Calculated properties

Task: estimate the HSE06 result for cubic Dy<sub>2</sub>CuAu (Fm-3m).
Answer: total magnetic moment per atom 2.49 Bohr magnetons per atom

Q: What does HSE06 give for cubic VCo (Pm-3m)?
A: The total magnetic moment per atom is 1.01 Bohr magnetons per atom.

Task: estimate the r2SCAN result for monoclinic MnHgCl<sub>2</sub> (C2/m) (biaxial ε<sub>∥</sub> = +2.4%, (010) plane).
Answer: total magnetic moment per atom 0.00 Bohr magnetons per atom

Task: estimate the r2SCAN+rVV10 result for Mn3Co4Pb (I4/mmm).
Answer: total magnetic moment per atom 1.66 Bohr magnetons per atom

Q: What does r2SCAN+D3(BJ)-ATM give for rhombohedral TiVMo<sub>2</sub>O<sub>6</sub> (R3) (biaxial ε<sub>∥</sub> = +1.2%, (0001) plane) (remark: doubtful)?
A: The total magnetic moment per atom is 0.10 Bohr magnetons per atom.

Q: What does HSE06 give for trigonal VPt<sub>2</sub>S<sub>3</sub>Se<sub>3</sub> (P3m1)?
A: The total magnetic moment per atom is 0.14 Bohr magnetons per atom.

Q: What does rev-vdW-DF2 give for L12 CrPt<sub>3</sub>?
A: The total magnetic moment per atom is 0.66 Bohr magnetons per atom.
In experiments on it, the saturation moment per atom is 0.63 μB (spontaneous magnetization).

Task: estimate the PBEsol result for tetragonal SrCuF<sub>4</sub> (I4/mcm).
Answer: total magnetic moment per atom 0.17 Bohr magnetons per atom